{"compound": "Ag5Au2", "space_group": "C2/m", "system": "+2% biaxial strain in the (100) plane, other dimensions held", "method": "DFT-r2SCAN", "theoretical band gap [eV]": 0.0}
{"compound": "CrTa4NbB6", "space_group": "P2/m", "method": "DFT-HSE06", "theoretical band gap [eV]": 0.0}
{"compound": "Zr2SnS6", "space_group": "P-3m1", "method": "r²SCAN+D3(BJ)", "theoretical band gap [eV]": 1.2}
{"compound": "yttrium arsenate (YAsO4)", "space_group": "I4_1/amd", "method": "MS1", "theoretical band gap [eV]": 0.0}
{"compound": "CsKCu2C4", "space_group": "P4/mmm", "system": "+1.5% biaxial strain in the (001) plane", "method": "HSEsol", "theoretical band gap [eV]": 3.0}
{"compound": "Nb3Ru", "space_group": "Pm-3n", "method": "optB88-vdW", "theoretical band gap [eV]": 0.0}
{"compound": "Sc2TiO", "space_group": "P63/mmc", "system": "on the lattice of Sc2ZrO", "method": "DFT-HSE06", "theoretical band gap [eV]": 0.0}
{"compound": "ScZr4TiSn4", "space_group": "P4/m", "method": "HISS+SOC", "theoretical band gap [eV]": 0.0}
{"compound": "SrCu2GeSb2", "space_group": "P-3m1", "system": "+1% biaxial strain in the (0001) plane", "method": "DFT-HSE06", "theoretical band gap [eV]": 0.0}
{"compound": "Sc2Al3SiGe", "space_group": "P-1", "system": "+3% biaxial strain in the (001) plane", "method": "HSE03", "theoretical band gap [eV]": 0.0}
{"compound": "HfV4C5", "space_group": "R-3m", "method": "DFT-PBEsol", "theoretical band gap [eV]": 0.0}
{"compound": "Y4NO3", "space_group": "Pm-3m", "method": "r²SCAN+rVV10", "theoretical band gap [eV]": 0.0}
{"compound": "Sn2TiSe5Te", "space_group": "P3m1", "method": "DFT-HSE06", "theoretical band gap [eV]": 0.0}
{"compound": "C7H5F2NO", "space_group": "P2_1", "method": "r²SCAN+D3(BJ)-ATM", "theoretical band gap [eV]": 4.1}
{"compound": "Cd3SiS2F6", "space_group": "P-3m1", "method": "DFT (LDA)", "theoretical band gap [eV]": 2.7}
{"compound": "In2Ga5P7", "space_group": "R3m", "method": "DFT-HSE06", "theoretical band gap [eV]": 1.8}
{"compound": "V3Mn2ReCo3Pt3", "space_group": "P-1", "method": "optPBE-vdW", "remark": "doubtful", "theoretical band gap [eV]": 0.0}
{"compound": "wurtzite zinc telluride", "system": "+3% biaxial strain in the (11-20) plane, other dimensions held", "method": "DFT-HSE06", "theoretical band gap [eV]": 1.8, "measured": "ZnTe (P63mc): band gap = 2.3 eV (nanostructure, micro-photoluminescence of single nanowires at room temperature)"}
{"compound": "NiCu4Ag4", "space_group": "I4/mmm", "method": "SOGGA11", "theoretical band gap [eV]": 0.0}
{"compound": "MgIn2GaSn2", "space_group": "Ibam", "method": "DFT-HSE06", "theoretical band gap [eV]": 0.0}
{"compound": "Y4P3Bi", "space_group": "Pm-3m", "method": "DFT-r2SCAN", "theoretical band gap [eV]": 0.0}
{"compound": "GeC", "space_group": "P3m1", "system": "at 10 GPa", "method": "HSE06@PBE", "theoretical band gap [eV]": 2.7}
{"compound": "Pt4Cu3AgPb8", "space_group": "P-3m1", "method": "DFT-r2SCAN", "theoretical band gap [eV]": 0.0}
{"compound": "TlAsP2Se6", "space_group": "P2_1", "method": "DFT-HSE06", "theoretical band gap [eV]": 1.7}
{"compound": "CoNi2InSb", "space_group": "P-6m2", "method": "DFT-PBEsol", "theoretical band gap [eV]": 0.0}
{"compound": "Ti3Pt2NiSi3", "space_group": "P3m1", "system": "-1% uniaxial strain along [11-20]", "method": "DFT (LDA)", "theoretical band gap [eV]": 0.8}
{"compound": "BaCaMnCoO5", "space_group": "I4/mmm", "method": "optPBE-vdW", "theoretical band gap [eV]": 0.0}
{"compound": "Mg2TaN3", "space_group": "C2/c", "system": "+0.75% uniaxial strain along [010]", "method": "DFT-HSE06", "theoretical band gap [eV]": 2.7}
{"compound": "Pt2Cu3", "space_group": "R-3m", "method": "DFT-PBEsol", "theoretical band gap [eV]": 0.0}
{"compound": "Ag2CdSiSe2Te2", "space_group": "Fmm2", "system": "-1% biaxial strain in the (001) plane", "method": "DFT-HSE06", "theoretical band gap [eV]": 0.9}
{"compound": "B-tantala", "system": "-1.5% uniaxial strain along [100]", "method": "evGW@r²SCAN", "theoretical band gap [eV]": 5.4, "measured": "unstrained Ta2O5 (Amm2): band gap = 4.0 eV (powder, diffuse reflectance)"}
{"compound": "Pb5SSe4", "space_group": "C2/m", "system": "-1% biaxial strain in the (001) plane", "method": "DFT-r2SCAN", "theoretical band gap [eV]": 0.5}